Calculated properties

compound	symmetry	theory	result	measured
monoclinic RbGeCl3	P2_1/m, monoclinic	r2SCAN+rVV10	cell volume per atom 29.6 A^3/atom	volume = 30.86 Å³/atom (diffraction)
tetragonal PdB2S4	I4/m, tetragonal	r2SCAN+rVV10	mass per unit volume 3.76 g cm⁻³; formation energy ΔEcp relative to the most competing phases -4 meV/atom; cohesive energy 4.67 eV atom⁻¹	-